Crystal  Space group  Theory  Remark  Result  measured
Pd7AgSb2  I4/mmm  r2SCAN meta-GGA  -  Fermi-level DOS projected onto Pd 4d orbitals (per eV per Pd atom) 0.23; Fermi-level DOS projected onto Ag 4d orbitals (per eV per Ag atom) 0.10; Fermi-level DOS projected onto Sb 5s orbitals (per eV per Sb atom) 0.062; Fermi-level DOS projected onto Sb 5p orbitals (per eV per Sb atom) 0.43  -
Hf4GaC2As  P-6m2  r2SCAN meta-GGA  metallic, and in good metals electrons carry most of the heat  bulk modulus divided by modulus of rigidity 1.51; longitudinal acoustic velocity 5.15 km s⁻¹; transverse acoustic velocity 3.05 km s⁻¹; average sound velocity 3.38 km s⁻¹; Debye temperature θD 399 K; minimum phonon thermal conductivity 0.99 W/(m·K)  -
TaCuAl  Amm2  r2SCAN meta-GGA  -  avg. Bader charge (Ta) 0.49 e; avg. Bader charge (Cu) -1.20 e; avg. Bader charge (Al) 0.79 e  -
Cs₂Li₂BaBr₆  C2/m  r²SCAN+rVV10  -  EFG tensor eigenvalue Vzz for Cs -2.35 ×10²¹ V/m²; (Vxx − Vyy)/Vzz at the Cs site 0.40; modulus of the cesium nuclear quadrupole coupling e²Qq/h 0.195 MHz; highest ν_NQR(Cs) 0.041 MHz; EFG tensor eigenvalue Vzz for Li 0.23 ×10²¹ V/m²; (Vxx − Vyy)/Vzz at the Li site 0.12  -
Rb2GeBr4  I4/mmm  HSE06 hybrid DFT  -  calculated minimum direct energy gap 1.55 eV; calculated Eg^SOC 1.48 eV  -
C₁₀H₉ClN₂O  P-1  r²SCAN+SOC  -  spin-splitting energy ΔE (VB) 0.00 meV; valence-band spin-splitting strength αv 0.00 eV Å; conduction-electron spin splitting 0.00 meV; spin-splitting strength α in the conduction band 0.00 eV Å  -
Cr₂RuC  R3m  r2SCAN meta-GGA  -  plasma energy 3.34 eV; root-mean-square Fermi velocity 2.50 ×10⁵ m/s; bulk resistivity × electron mean free path 12.1 ×10⁻¹⁶ Ω m²; minimum plasma frequency 2.39 eV; ħω_p (max) 3.73 eV; ρ0λ along the best axis 9.95 ×10⁻¹⁶ Ω m²  -
ordered W₀.₅Mo₀.₅TeSe  P-6m2  r²SCAN+rVV10  -  avg. Bader charge (W) 1.20 e; avg. Bader charge (Mo) 0.63 e; avg. Bader charge (Te) -0.30 e; avg. Bader charge (Se) -0.61 e  -
pyrochlore Lu₂Ir₂O₇  -  r2SCAN meta-GGA  -  volume dependence of the magnetic moment, ∂ln m/∂ln V 0.03; B 225 GPa  bulk modulus = 210.4 GPa (pyrochlore, powder, 300 K, high-pressure synchrotron XRD)
MgMnSnF₆  P312  r²SCAN+U  -  Mn magnetic moment 4.26 μ_B  -
VCr₅Ga₂  P-4m2  r2SCAN meta-GGA  -  average Bader volume per V atom 10.3 Å³; average Bader volume per Cr atom 11.7 Å³; average Bader volume per Ga atom 14.0 Å³  -
Rb₂CdUSe₄  P2/m  r²SCAN+rVV10  -  E_above_hull 22 meV per atom; cohesive energy Ec 3.82 eV atom⁻¹; theoretical density 5.80 g/cm³  -
MnPdIrO₆  P-31c  r²SCAN+U  -  avg. Bader charge (Mn) 1.79 e; avg. Bader charge (Pd) 1.52 e; avg. Bader charge (Ir) 2.16 e; avg. Bader charge (O) -0.91 e  -
Cs2RbPuF6  Fm-3m  r²SCAN+U  -  5p orbital population per Cs atom (occupied states) 5.9; barycentre of the filled part of the Cs 5p band referenced to the valence band edge Ev -9.63 eV; 4p orbital population per Rb atom (occupied states) 6.0; barycentre of the filled part of the Rb 4p band referenced to the valence band edge Ev -10.73 eV; 6d orbital population per Pu atom (occupied states) 1.0; barycentre of the filled part of the Pu 6d band referenced to the valence band edge Ev -5.72 eV  -
Zr₆CrTe₂  P-62m  r2SCAN meta-GGA  -  5p orbital population per Te atom (occupied states) 4.2; centroid of the occupied Te 5p PDOS (EF = 0) -5.12 eV  -
Zr2RuAl3  P63/mmc  r2SCAN meta-GGA  -  spectral reflectance R(λ) at 450 nm 51 %; spectral reflectance R(λ) at 550 nm 54 %; spectral reflectance R(λ) at 633 nm 55 %; spectral reflectance R(λ) at 650 nm 55 %  -